DFT results

NiAs-type NbS, 2.5 GPa / DFT-r2SCAN / mean atomic volume 15.4 Å³/atom; vs experimental value: NbS (P63/mmc) at ambient pressure: volume = 15.42 Å³/atom (diffraction)
Pb5Se5S (C2/m) / MS-PBEl / electronic DOS in a window of about ±0.4 eV centered on the Fermi energy 0.531 states/eV per atom
GaCa2BaO4F (I4/mcm) / DFT-PBEsol / average electron effective mass 0.43 m_0
Fe2Mo3 (P4/mmm) / BLYP (remark: doubtful: it includes the strain energy of another functional's geometry) / ΔEf 0.20 eV per atom
KAt (P63/mmc) / WC (remark: doubtful: it includes the strain energy of another functional's geometry) / energy relative to the rock-salt phase 48.30 meV per atom
C11b NbSi2 / DFT-r2SCAN / vL (polycrystal) 8.066 km s⁻¹ / transverse sound velocity vt of the polycrystalline aggregate 5.002 km s⁻¹ / elastic-constant Debye temperature TD 670.9 K; vs experimental value: NbSi2 (P6422): Debye temperature = 688 K (single crystal, from elastic constants by resonant ultrasound spectroscopy)
TiCr2NiO6 (R3) / DFT-PBEsol / Hill shear modulus 93.61 GPa / isotropic Young's modulus in the Voigt–Reuss–Hill (VRH) scheme 246.4 GPa / c11 347.1 GPa / c12 162.6 GPa / c13 168.5 GPa / c33 317.4 GPa
Ga2Ho (Fd-3m) / MACE-MPA-0 (machine-learned potential) / bulk elastic modulus 66 GPa
HBr phase III, under biaxial strain of -2.4% in the (001) plane / HSE06@PBE / theoretical direct gap Eg,dir 5.799 eV
InRh6Ir (P4/mmm) / DFT-HSE06 / bulk elastic modulus 261 GPa
1T-TiTe2 / HISS / theoretical VBM–CBM gap 0.00 eV; vs experimental value: band gap = 0 eV (metallic, no gap)
MnMgRb2F6 (P4/mmm), under biaxial strain of +1.5% in the (001) plane / DSH (remark: not the ground state) / theoretical VBM–CBM gap 9.22 eV
OCl2 (I41/amd) / HSEsol / theoretical direct gap Eg,dir 3.144 eV
KPbCoH6 (Cm) / MACE-MPA-0 (machine-learned potential) / mean atomic volume 13.1 Å³/atom
Zn5HgS5Se (P3m1) / WC / mean atomic volume 20.7 Å³/atom
CdMg2S2Te (Cmc21), lattice parameters set to Mg2ZnS2Te values / CAM-B3LYP / theoretical direct gap Eg,dir 6.087 eV